We ran DFT-r2SCAN on the (111) Mg3Sc surface (Pm-3m) (10.3 Å film) (remark: doubtful: it includes the strain energy of another functional's geometry) and found that its surface energy σ is 0.94 J/m². We ran SevenNet-0 (machine-learned potential) on Au2InSnBi2 (R3m) and found that its ΔH_f is -0.13 eV/atom. Experiment gives Ti (P63/mmc) a work function of 4.33 eV (approximate). When the (11-20) α-titanium surface (P6_3/mmc) (10.3 Å film) is calculated with DFT-PBEsol, the electron work function is 3.26 eV. When Ti2NbN3 (I4/mmm) is calculated with DFT-r2SCAN, the mean atomic volume is 10.0 Å3/atom. We ran DFT-HSE06 on the (11-20) ordered CdS0.5Se0.5 surface (P3m1) (4.3 Å film) and found that its EA is 3.46 eV. We ran DFT (LDA) on S incorporated on the N sublattice (site 3 of 4) in α-silicon nitride (P31c) (1 in 16) and found that its net magnetic moment of the simulation cell (spin only) is 1 μB and its largest atomic spin magnetic moment is 0.314 μB. Measurements on BN (P-6m2) find an optical gap of 6.04 eV (deep-UV cryogenic micro-photoluminescence of the exciton). When boron nitride (P-6m2) is calculated with HSE06@PBE, the calculated electronic band gap is 5.63 eV. We ran DFT-r2SCAN on Ga substituting for Zn (site 3 of 4) in ZnS (R3m) (1 in 16) (remark: doubtful: the moment doesn't fit the electron count, so bands are partly filled on this k-mesh) and found that its net magnetic moment of the simulation cell (spin only) is 0.630 μB and its largest atomic spin magnetic moment is 0.194 μB.